Calculated properties

crystal & symmetry & system & theory & remark & result & experimental value \\
\hline
Ag2B2TeS2Se & C2 & +3.6% biaxial strain in the (001) plane & DFT-HSE06 & - & calculated energy band gap 2.12 eV & - \\
RhNiP & P$\bar{6}$2m & - & DFT-HSE06 & doubtful: it includes the strain energy of another functional's geometry & formation enthalpy -0.77 eV atom⁻¹ & - \\
Ca$_{6}$ZrSe$_{8}$ & Fm$\bar{3}$m & at 2 gigapascals & DFT-r2SCAN & - & lowest optical-branch frequency at the BZ center (negative for an imaginary mode) 78.65 cm-1; direction-averaged optical dielectric constant 5.488; orientationally averaged refractive index in the long-wavelength limit 2.343; linear birefringence (e-ray index minus o-ray index) 0.000 & - \\
SrInGaSe$_{4}$ & I222 & - & DFT (LDA) & doubtful & electron band mass 0.19 m_0 & - \\
chalcopyrite silver gallium selenide & - & - & DFT (LDA) & without LO-TO splitting & highest-frequency Γ mode without LO–TO splitting 250 cm-1 & highest zone-centre phonon 254.8 cm⁻¹ (Raman scattering) \\
scandium(III) selenide & C2/m & - & DFT (LDA) & - & formation enthalpy -1.68 eV atom⁻¹ & - \\
Nb2WB6 & R-3m & - & DFT (LDA) & - & V/N 8.7 Å³/atom & - \\
LaInSe$_{2}$ & R$\bar{3}$m & - & DFT-PBEsol & without LO-TO splitting & highest-frequency Γ mode without LO–TO splitting 156 cm-1 & - \\
Y$_{3}$PtNi$_{2}$ & P4/mmm & - & DFT-PBEsol & - & bulk modulus B 102 GPa & - \\
MnCu$_{4}$In & F$\bar{4}$3m & - & PBEsol+SOC & - & total magnetic moment per atom 0.67 μB/atom & - \\
In$_{2}$N & R$\bar{3}$m & - & HSE06+D3(BJ) & - & formation enthalpy 0.28 eV atom⁻¹ & - \\
MgCd3S3Se & Pm & - & DFT-PBEsol & - & electron band mass 0.14 m_0 & - \\
HfZrTiN3 & P63mc & - & DFT-r2SCAN & - & electronic DOS in a window of about ±0.4 eV centered on the Fermi energy 0.314 states/eV per atom & - \\
MgGeSb2 & I-42d & - & DFT-HSE06 & - & calculated energy band gap 0.95 eV & - \\
chalcopyrite copper gallium diselenide & - & at 4 gigapascals & DFT-r2SCAN & - & lowest optical-branch frequency at the BZ center (negative for an imaginary mode) 60.88 cm-1; κ$_{l}$,avg (300 K) 11.51 W/m·K; in-plane (⊥ c) lattice thermal conductivity at 300 K 11.30 W/m·K; lattice thermal conductivity parallel to c (300 K) 11.92 W/m·K; mean κ$_{lat}$ of the monoisotopic crystal at T = 300 K 11.65 W/m·K & - \\
BiGaO2S & P4mm & - & DFT-PBEsol & - & formation enthalpy -1.27 eV atom⁻¹ & - \\
ordered Mg$_{0.25}$Zn$_{0.75}$S$_{0.5}$Se$_{0.5}$ & Pm & - & r2SCAN+rVV10 & - & formation enthalpy -1.05 eV atom⁻¹ & - \\
KAlS$_{2}$ & C2 & - & DFT-r2SCAN & - & formation enthalpy -1.49 eV atom⁻¹ & - \\
Ga$_{2}$InN$_{2}$As & P3m1 & - & DFT-PBEsol & - & lowest optical-branch frequency at the BZ center (negative for an imaginary mode) 65.63 cm-1; phonon-induced electrical resistivity parallel to the basal plane at 300 K 31.69 μΩ cm; c-axis resistivity due to electron-phonon scattering at 300 K 86.36 μΩ cm; EPC constant λ 0.231; 300 K electron mean free path 16.84 nm & - \\
CrSnO2 & P63/mmc & +1.5% biaxial strain in the (11-20) plane, other dimensions held & PBEsol+DMFT & - & largest paramagnetic-state d-shell local moment at long times 2.949 Bohr magnetons; max. d-shell μ$_{inst}$ 3.085 Bohr magnetons & - \\
Ti$_{2}$PtIn & P4/mmm & - & PBEsol+DMFT & - & calculated energy band gap 0.00 eV & - \\
ordered Ga$_{0.5}$Al$_{0.5}$As & P2/m & - & DFT-r2SCAN & - & V/N 23.5 Å³/atom & - \\
In$_{2}$Al$_{2}$N$_{3}$As & Pm & - & PET-MAD-S 1.6 (machine-learned potential) & - & V/N 15.3 Å³/atom & - \\
Ba2H3Br & P-3m1 & on the lattice of Ba2H3I & HISS & - & calculated energy band gap 3.50 eV & - \\